{"formula": "In3Ga2As2Sb3", "sg": "No. 8", "case": "under uniaxial strain of -1.5% in the [100] direction", "xc": "DFT (PBEsol)", "cell volume per atom [Å^3/atom]": 29.2}
{"formula": "InGaSe2", "sg": "No. 23", "case": "under uniaxial strain of +0.5% in the [010] direction", "xc": "DFT (PBEsol)", "lattice parameter a [angstrom]": 6.472, "unit-cell parameter b [angstrom]": 7.776, "lattice constant c [angstrom]": 7.788, "density ρ [g/cc]": 5.804, "average nearest-neighbor distance ⟨dNN⟩ [angstrom]": 2.660, "d_min(Ga–first shell) [angstrom]": 2.444}
{"formula": "dicesium trisulfide", "sg": "No. 36", "case": "-1% biaxial strain parallel to (010)", "xc": "DFT (PBEsol)", "cell volume per atom [Å^3/atom]": 32.6, "experiment": "unstrained Cs2S3 (Cmc21): volume = 34.21 Å³/atom (diffraction)"}
{"formula": "LuF3", "sg": "P-3c1", "case": "+2.4% uniaxial strain along [0001]", "xc": "MACE-MPA-0 (machine-learned potential)", "strain energy Es [meV atom⁻¹]": 3.442, "uniaxial stress (tension positive) [GPa]": 3.944}
{"formula": "Cu2InAlO4", "sg": "No. 164", "xc": "revPBE", "remark": "doubtful", "direction-averaged hole mass mh (harmonic mean) [m0]": 3.429}
{"formula": "Sn2S3Se", "sg": "No. 46", "case": "-0.5% biaxial strain parallel to (001)", "xc": "DFT (PBE)", "lattice parameter a [angstrom]": 7.568, "unit-cell parameter b [angstrom]": 10.59, "lattice constant c [angstrom]": 7.497, "density ρ [g/cc]": 4.562, "average nearest-neighbor distance ⟨dNN⟩ [angstrom]": 2.619, "d_min(Sn–first shell) [angstrom]": 2.600}
{"formula": "indium oxyfluoride", "sg": "No. 70", "xc": "DFT (PBE)", "maximum distance from F to its first-shell neighbors [angstrom]": 2.155}
{"formula": "bcc iron", "sg": "No. 229", "xc": "DFT (PBEsol)", "density ρ [g/cc]": 8.566, "average nearest-neighbor distance ⟨dNN⟩ [angstrom]": 2.414, "lattice parameter a [angstrom]": 2.787, "mean Fe-site bond distance (CN = 8) [angstrom]": 2.414, "experiment": "density = 7.86 g/cm³ (bc cubic, 293 K), a = 2.866 Å (α, cI2, 298 K)"}